MACE-MPA-0 (machine-learned potential) predicts that Sn2Cu3Au3 (P-6m2, no. 187) (remark: without LO-TO splitting) has a highest zone-center phonon frequency of 164 cm⁻¹.
DFT (PBEsol) gives a 2D sheet of ordered GeS0.5Se0.5 (+1% in-plane biaxial strain) a mean distance to the nearest neighbour of 2.437 Å, a height between the outermost atoms of 2.480 Å, a shortest distance from Ge to its first shell of neighbours of 2.362 Å and a longest distance from Ge to its first shell of neighbours of 3.017 Å.
DFT (r2SCAN) predicts that Ge3As4 (I-43d, no. 220) (-0.8% biaxial strain parallel to (001)) has an energy relative to the unstrained cell of 0.441 meV/atom and a mean in-plane stress, positive in tension of -0.370 GPa.
PET-OMAD-S (machine-learned potential) gives ordered Hf0.5Zr0.5O2 (Pmmn, no. 59) (-0.75% biaxial strain parallel to (001)) an energy relative to the unstrained cell of 2.154 meV/atom and a mean in-plane stress, positive in tension of -4.244 GPa.
When Sn3Ba (P63/mmc) is measured, the band gap is 0 eV (metallic, no gap). DFT (PBEsol) predicts that Sn3Ba (Pm-3m, no. 221) has a calculated band gap of 0.00 eV.
DFT (PBE) gives Pb3SeTe2 (P-3m1, no. 164) a formation energy of -0.46 eV per atom.
DFT (PBEsol) predicts that TaGaC2 (P6_3mc, no. 186) has a calculated smallest direct gap of 1.197 eV.
MACE-MPA-0 (machine-learned potential) predicts that SnTiPb2O6 (P4mm, no. 99) (-3.6% strain along [001], no Poisson relaxation) has an energy relative to the unstrained cell of 5.758 meV/atom and a uniaxial stress, positive in tension of -4.310 GPa.
WC gives GeNiSi (F-43m) a density of states within about 0.2 eV of the Fermi level of 0.343 states/eV per atom and a mean Fermi velocity of 7.703 10⁵ m/s.
PET-OMat-S (machine-learned potential) gives MoNb3O6 (R3, no. 146) a volume of 11.9 Å³ per atom.
PBE+D4 gives ZnNa2Si2O6 (Fdd2, no. 43) (+2.25% strain along [010], no Poisson relaxation) a calculated band gap of 3.74 eV.
HSE06@PBE gives Ga2BAl3N6 (P31m, no. 157) ((0001)-plane biaxial strain: +2%, cell clamped out of plane) a calculated band gap of 4.33 eV.
PET-OMat-S (machine-learned potential) predicts that ordered Hf0.25Zr0.75O2 (P-4m2, no. 115) (+1.5% biaxial strain parallel to (001)) has a volume of 11.8 Å³ per atom.
DFT (PBE) gives CuGaInO4 (R3m, no. 160) a density of states within about 0.2 eV of the Fermi level of 0.300 states/eV per atom, a spin polarisation near the Fermi level of -88.51 % and a largest spin moment on one atom of 0.617 μB.
DFT (PBEsol) predicts that TiLi4O4 (Cmcm, no. 63) has a calculated band gap of 4.67 eV.
DFT (PBEsol) gives ordered In0.4Al0.6As (C2, no. 5) (-1% biaxial strain parallel to (001)) a longest distance from As to its first shell of neighbours of 2.628 Å and a strain normal to the (001) plane of 0.864 %.